Crystal; Space group; System; Functional; Remark; Result; measured
AgMnSrP; No. 129; -; PBEsol+DMFT; -; "largest persistent d-electron local moment in the paramagnet 2.287 Bohr magnetons; largest instantaneous d-electron local moment 2.824 Bohr magnetons"; -
V3Mg2O8; No. 12; +3% (001) biaxial strain; r²SCAN; -; "largest local magnetic moment (spin contribution) 0.985 Bohr magnetons; strain energy E_s 11.81 meV per atom; direction-averaged in-plane stress σ_ip (positive for tension) 6.193 GPa"; -
AlIrTiSr; No. 216; -; mBJ+SOC; -; hole conductivity effective mass (directional harmonic mean) 0.479 mₑ; -
GaCu5; No. 65; -; PBEsol; -; lowest optical phonon frequency at Γ (imaginary shown as negative) 138.6 1/cm; -
NpCl3; No. 176; -; PBEsol+U; -; net magnetization 1.00 μB/atom; -
cubic Ti3Sb; -; -; r²SCAN; -; atomic volume 17.6 Å3/atom; volume 17.76 Å³/atom (diffraction)
B2Sc3N4P; No. 119; -; PET-OMAD-S (machine-learned potential); -; atomic volume 11.8 Å3/atom; -
TaTiPb2O6; No. 123; -; SCAN+rVV10; -; atomic volume 12.7 Å3/atom; -
AlB2-type MnB2; -; -; SCAN; not the ground state; "density of states within about 0.2 eV of the Fermi energy 0.437 states/eV per atom; average electron speed at the Fermi level 3.802 10⁵ m/s; spin polarisation in the vicinity of the Fermi level 37.03 %; largest local magnetic moment (spin contribution) 2.808 Bohr magnetons"; ordered moment 2.6 μB (powder, for Mn, neutron diffraction)
GePbC2; P3m1; at 4 GPa; rev-vdW-DF2; -; computed bandgap 0.00 eV; -
MoMg2O5; No. 63; external pressure of 15 GPa; r²SCAN; -; computed bandgap 1.95 eV; -
C4H5NO3; No. 19; external pressure of 1 GPa; HSE06+D3; -; computed min. direct gap 5.808 eV; -
AuIn; Pnma; +3.6% uniaxial strain along [100]; r²SCAN; doubtful; strain energy E_s 2.669 meV per atom; -
WHfO5; No. 6; +2% (001) biaxial strain; PBEsol; -; "hole conductivity effective mass (directional harmonic mean) 2.329 mₑ; strain energy E_s 12.41 meV per atom; direction-averaged in-plane stress σ_ip (positive for tension) 7.935 GPa"; -
MgGeSe3; No. 62; -; AM05; -; density of states within about 0.4 eV of the Fermi energy 0.326 states/eV per atom; -
Ga2CdPtBa; No. 119; uniaxial [110] strain of -2.25%; MACE-MPA-0 (machine-learned potential); -; "strain energy E_s 1.762 meV per atom; longitudinal stress in uniaxial tension (+) or compression (−) -1.086 GPa"; -